Calculated properties

Task: estimate the r2SCAN result for Al2 Nb1 Ni1(1 0 0) surface [#119] (film thickness 5.7 Å).
Answer: electronic density of states near the Fermi level (within about 0.2 eV) 0.665 states/eV per atom

Task: estimate the LDA result for a calcium-for-iron substitution (next to 4 Al and 4 Fe) in D03 Fe₃Al (sublattice concentration 1/24).
Answer: electronic density of states near the Fermi level (within about 0.4 eV) 1.124 states/eV per atom, spin polarization P close to the Fermi level -15.28 %, net magnetic moment of the simulation cell (spin only) 42.03 μB and largest single-site spin moment (m_max) 2.263 μB

Q: What does r2SCAN give for Co1 Fe1 Ni3(1 0 0) surface [#107] (film thickness 6.1 Å)?
A: The mean NN distance is 2.381 Å, the distance between the top and bottom atomic planes of the slab is 4.776 Å and the minimum interatomic distance is 2.313 Å.

Task: estimate the LDA result for Al1 Pt2 Sc3(1 0 0) surface [#71] (film thickness 3.5 Å).
Answer: electronic density of states near the Fermi level (within about 0.2 eV) 1.035 states/eV per atom

Task: estimate the BEEF-vdW result for a nitrogen-for-oxygen substitution (site 6 of 8) in Hf2 O8 Ti1 W1 [#6] (sublattice concentration 1/16).
Answer: electronic density of states near the Fermi level (within about 0.4 eV) 0.379 states/eV per atom, spin polarization P close to the Fermi level 28.01 %, net magnetic moment of the simulation cell (spin only) 1.013 μB and largest single-site spin moment (m_max) 0.316 μB

Task: estimate the r2SCAN+D3(BJ)-ATM result for Al1 Au2 Ca1(11-20) surface [#166] (film thickness 4.5 Å).
Answer: specific surface energy 1.04 J m⁻²

Q: What does r2SCAN give for the neutral lithium vacancy in Cs2 I6 Li1 Y1 [#225] (pure-element reservoirs, 40-atom supercell)?
A: The E_form is 3.26 eV.

Q: What does PET-MAD-S 1.6 (machine-learned potential) give for Ag5 Au1 Hg1 In1 Mg4 [#10]?
A: The ΔH_f is -0.21 eV/atom.

Q: What does HSE06 give for a lead-for-gallium substitution in Ga1 La1 Mg1 Pd2 [#119] (sublattice concentration 1/5)?
A: The energy of substitution is 0.53 eV.

Q: What does BLYP give for a (100) film of Ca1 Cu1 Ru1 Si2 (ca. 8 Å thick, outermost calcium exchanged for magnesium)?
A: The electronic density of states near the Fermi level (within about 0.2 eV) is 0.631 states/eV per atom.

Q: What does HSE06 give for a silicon-for-gallium substitution (site 2 of 3) in ordered Ga₀.₇₅Al₀.₂₅As₀.₅Sb₀.₅ [#1] (sublattice concentration 1/12) (remark: doubtful: it includes the strain energy of another functional's geometry)?
A: The energy of substitution is 1.28 eV.

Q: What does MS-PBEl give for Ca3La5 [P4/mmm]?
A: The electronic density of states near the Fermi level (within about 0.4 eV) is 1.405 states/eV per atom.

Task: estimate the WC result for an antimony-for-tellurium substitution (6-fold site) in Ba1 Ca1 Mn1 Te3 [#63] (sublattice concentration 1/18) (remark: not the ground state; doubtful: it includes the strain energy of another functional's geometry).
Answer: energy of substitution 1.47 eV

Task: estimate the r2SCAN+rVV10 result for a cadmium-for-copper substitution in Cu2 La1 O4 Sb2 Se2 [#69] (sublattice concentration 1/6) (remark: doubtful: the average over energy may be far from the value at the Fermi level itself, and can even change the other way).
Answer: electronic density of states near the Fermi level (within about 0.4 eV) 0.205 states/eV per atom

Task: estimate the r2SCAN result for LiFeTi2O6 [R3] (remark: not the ground state).
Answer: elastic tensor component C33 264.4 GPa, elastic tensor component C44 65.51 GPa, largest single-site spin moment (m_max) 4.017 μB, ν_VRH 0.290, speed of sound (longitudinal, polycrystalline) 7.996 km s⁻¹ and polycrystalline transverse sound velocity 4.351 km s⁻¹

Task: estimate the r2SCAN result for a neutral Ru vacancy (next to 6 Ru and 8 Ta) in Ta3Ru4Cu [Pmmm] (32-atom cell).
Answer: mean outward relaxation of the nearest neighbours around the defect -0.028 Å and displacement d_max of the most displaced host atom 0.083 Å

Task: estimate the HSE06 result for a selenium-for-iodine substitution in Br1 Cl1 Fr1 I1 [#160] (sublattice concentration 1/8).
Answer: calculated maximum bandgap in the neighbourhood of the Fermi energy 1.259 eV, net magnetic moment of the simulation cell (spin only) 1 μB and largest single-site spin moment (m_max) 0.501 μB

Q: What does PBEsol give for a bismuth-for-nickel substitution in Cs2 Ni3 S4 [#194] (sublattice concentration 1/12)?
A: The energy of substitution is 2.22 eV.

Task: estimate the GAM result for D019 Fe3Sn [P63/mmc].
Answer: electronic density of states near the Fermi level (within about 0.4 eV) 0.740 states/eV per atom, spin polarization P close to the Fermi level -57.79 % and largest single-site spin moment (m_max) 2.753 μB
Measurements on Fe3Sn (P63/mmc) find an ordered moment of 2.27 μB (single crystal, for Fe, 2 K, SQUID saturation magnetisation per Fe).

Q: What does SG4 give for the (110) surface of Mg5Ag4Cu [P4/mmm] (9.1 Å film)?
A: The calculated bandgap is 0.00 eV.

Task: estimate the SG4 result for a sheet of Ge1 In1 Te3 [#162] (1-layer-thick film).
Answer: electron affinity (EA) 4.19 eV

Q: What does HSE06 give for Ru5Sn7 [I4mm] (remark: doubtful: the average over energy may be far from the value at the Fermi level itself, and can even change the other way)?
A: The electronic density of states near the Fermi level (within about 0.4 eV) is 0.514 states/eV per atom.

Task: estimate the r2SCAN result for the neutral zirconium vacancy in In1 Ni1 Rh1 Zr1 [#216] (pure-element reservoirs, 32-atom supercell) (remark: doubtful).
Answer: E_form 3.38 eV

Task: estimate the optB88-vdW result for a lutetium-for-yttrium substitution in Fe1 Pt3 Si4 Y2 [#21] (sublattice concentration 1/6) (remark: doubtful: it includes the strain energy of another functional's geometry).
Answer: energy of substitution 0.43 eV